Computed values

With DFT (r2SCAN), we obtain for Mg6PtAg (space group I4/mmm, No. 139) an atomic volume of 19.2 Å^3/atom.

With optPBE-vdW, we obtain for InGaZnO4 (space group R3m) (-3% uniaxial strain along [11-20]) an atomic volume of 12.1 Å^3/atom.

With HISS, we obtain for TaNbBi2 (space group Pmm2, No. 25) (ε_biax = -2% in the (010) plane) an atomic volume of 21.9 Å^3/atom.

With hybrid DFT (HSE06), we obtain for ilmenite-type ZnSnO3 (+3.6% uniaxial strain parallel to [0001]) an atomic volume of 11.7 Å^3/atom.

Calculations on PbMg4SeTe4 (space group I4/mmm, No. 139) (at 2 GPa) with HISS+SOC yield an atomic volume of 25.8 Å^3/atom.

Calculations on ZrSe2 (space group R-3m, No. 166) with GFN1-xTB (tight binding) (remark: doubtful: it relaxed to a cell whose proportions differ from the given one's by over 8%) yield an atomic volume of 24.5 Å^3/atom.

With GFN1-xTB (tight binding), we obtain for SnGeSi4 (space group P3m1, No. 156) (at 2 GPa) an atomic volume of 23.3 Å^3/atom.

Calculations on CdI2-type SiS2 with DFT-LDA yield an atomic volume of 17.5 Å^3/atom. When SiS2 (I-42d) is measured, the volume is 21.34 Å³/atom (diffraction).

With vdW-DF3-opt2, we obtain for RbBaHgSb (space group F-43m, No. 216) an atomic volume of 36.6 Å^3/atom.

With r2SCAN-L, we obtain for ZrTaSi (space group P4/nmm, No. 129) an atomic volume of 18.2 Å^3/atom.

Calculations on FeCd2 (space group Cmcm) with hybrid DFT (HSE06) yield an atomic volume of 18.6 Å^3/atom.

With DFT (PBEsol), we obtain for ZrTi2CuO (space group I4/mcm, No. 140) an atomic volume of 13.9 Å^3/atom.

Calculations on HfTeH2 (space group R-3m) with rVV10 yield an atomic volume of 15.0 Å^3/atom.

With DFT (PBEsol), we obtain for In7P2Sb5 (space group R3m, No. 160) an atomic volume of 31.9 Å^3/atom.

With MACE-MPA-0 (machine-learned potential), we obtain for MgYPt2Al2 (space group P-3m1) an atomic volume of 18.4 Å^3/atom.

With OFR2, we obtain for YNiB2 (space group Amm2) (at 2 GPa) an atomic volume of 13.3 Å^3/atom.

Calculations on Zr3Rh2AuAl3 (space group P-62m, No. 189) with hybrid DFT (HSE06) yield an atomic volume of 17.5 Å^3/atom.

With DFT (r2SCAN), we obtain for La3P2S (space group C2/m, No. 12) an atomic volume of 27.2 Å^3/atom.

With hybrid DFT (HSE06), we obtain for RbKPdBr2Cl2 (space group P2/m, No. 10) an atomic volume of 34.3 Å^3/atom.

With hybrid DFT (HSE06), we obtain for hexagonal PdTe (ε_biax = -0.5% in the (0001) plane) an atomic volume of 21.2 Å^3/atom. Measurements on unstrained PdTe (P63/mmc) find a volume of 21.17 Å³/atom (diffraction).

Calculations on SrCo2Al9 (space group P6/mmm) with hybrid DFT (HSE06) yield an atomic volume of 17.2 Å^3/atom.

With Vashishta (force field), we obtain for orthorhombic tridymite (SiO2) (space group C222_1, No. 20) (at 3 GPa) an atomic volume of 12.8 Å^3/atom. When SiO2 (C2221) at ambient pressure is measured, the volume is 15.08 Å³/atom (diffraction).

Calculations on K2CaH3F (space group Immm, No. 71) (ε_biax = -1% in the (001) plane) with PET-MAD-S 1.6 (machine-learned potential) yield an atomic volume of 19.2 Å^3/atom.

With DFT (r2SCAN), we obtain for Cu2HgSnSe2Te2 (space group Fmm2, No. 42) an atomic volume of 27.4 Å^3/atom.